Computed values

SevenNet-l3i5 (machine-learned potential) gives tetragonal Pb3ZrSn2O9 (P4/mmm, No. 123) a V/N of 14.3 Å³ per atom. HSE06@PBE gives tetragonal Sn2CO2 (I-4m2, No. 119) (external pressure of 1.5 GPa) a calculated E_gap of 1.40 eV. DFT (PBE) gives trigonal Al3Sb2As (P3m1, No. 156) a density of 3.952 g/cm^3, an average nearest-neighbor distance ⟨dNN⟩ of 2.589 Å, an a-axis lattice constant of 4.292 Å, a lattice constant c of 10.52 Å and a ⟨d⟩ from the Sb site to its 4 NNs of 2.665 Å. BLYP+U predicts that infinite-layer CaCoO2 (P4/mmm, No. 123) (+0.8% [100] uniaxial strain) has a net spin moment of 0.65 Bohr magnetons per atom. DFT (PBEsol) predicts that zeta′-Au5Sn ((10-10) plane strained biaxially by +1.6%) (remark: doubtful) has a total energy per atom referenced to zero strain of 3.703 meV atom⁻¹. MACE-MPA-0 (machine-learned potential) gives tetragonal Li8O3S (P-42m, No. 111) a ΔHf of -1.48 eV/atom. EAM (force field) predicts that cubic TaAl (Pm-3m, No. 221) has a total energy with respect to the CuPt structure type of 237.8 meV atom⁻¹. PBEsol+U predicts that monoclinic cuprous chromite (CuCrO2) (C2/m, No. 12) has an electron effective mass of 0.84 m_e. SevenNet-l3i5 (machine-learned potential) gives trigonal TiWC (P3m1, No. 156) (remark: without LO-TO splitting) a top zone-centre optical mode of 561 cm^-1. MACE-MPA-0+D3(BJ) (machine-learned potential) predicts that indium nitride (InN) has a V/N of 15.8 Å³ per atom. Experimentally, it has a volume of 15.39 Å³/atom (diffraction). DFT-LDA gives rhombohedral Hf2Ti2N3 (R3m, No. 160) a V/N of 11.5 Å³ per atom. DFT (PBEsol) predicts that monoclinic BaCaHf2O6 (Pm, No. 6) has a ⟨d⟩ from the Hf site to its 6 NNs of 2.066 Å. PET-OMAD-S (machine-learned potential) gives trigonal Ta2W3C2N3 (P3m1, No. 156) (+1% (0001) biaxial strain, out-of-plane dimension fixed) a total energy per atom referenced to zero strain of 5.112 meV atom⁻¹ and an average of the two in-plane principal stresses (tension taken as positive) of 7.688 GPa. DFT (PBEsol) gives MnFe (P-6m2) (remark: without LO-TO splitting) a top zone-centre optical mode of 275 cm^-1. DFT (r2SCAN) gives tetragonal Si2CGe (I-42d, No. 122) ((001) plane strained biaxially by -1%) an a-axis lattice constant of 4.921 Å, a lattice constant c of 9.715 Å, a density of 3.975 g/cm^3, an average nearest-neighbor distance ⟨dNN⟩ of 2.041 Å, a shortest center-to-vertex distance in the C coordination polyhedron of 1.941 Å and a maximum first-shell bond length around carbon of 1.941 Å. PBE+D3(BJ) gives monoclinic W2Mo2S3Te5 (Pm, No. 6) a V/N of 22.0 Å³ per atom.